{"formula": "ScNbIr2Bi2", "sg": "I-42d, No. 122", "xc": "HSE06", "calculated smallest direct gap [eV]": 1.41}
{"formula": "NdTiTaO6", "sg": "Pmc2_1, No. 26", "xc": "HSE06", "remark": "4f levels left out", "calculated smallest direct gap [eV]": 4.58}
{"formula": "ordered CsSn0.5Ge0.5Br3", "sg": "R3m, No. 160", "xc": "HSE06", "calculated smallest direct gap [eV]": 1.04, "experiment": "CsSn0.5Ge0.5Br3 (alloy, Pm-3m): band gap = 1.9 eV (diffuse reflectance)"}
{"formula": "CsNb2HO5", "sg": "Pna2_1, No. 33", "xc": "PBE0", "calculated smallest direct gap [eV]": 4.34, "density ρ [g/cm3]": 4.65}
{"formula": "Li2HfCl6", "sg": "R-3", "xc": "HSE06", "calculated smallest direct gap [eV]": 5.63}
{"formula": "Ge2SeI2", "sg": "R-3m, No. 166", "xc": "r2SCAN+D4", "calculated smallest direct gap [eV]": 1.21}
{"formula": "36H-SiC", "xc": "HSE06", "calculated smallest direct gap [eV]": 3.93, "experiment": "SiC (cubic, F-43m): smallest direct gap = 6.0 eV (300 K)"}
{"formula": "Pb3Ta4O13", "sg": "R3m, No. 160", "xc": "HSE06", "calculated smallest direct gap [eV]": 4.21, "calculated E_g (with SOC) [eV]": 3.92, "density ρ [g/cm3]": 8.71, "energy relative to the most stable decomposition products [meV per atom]": 11}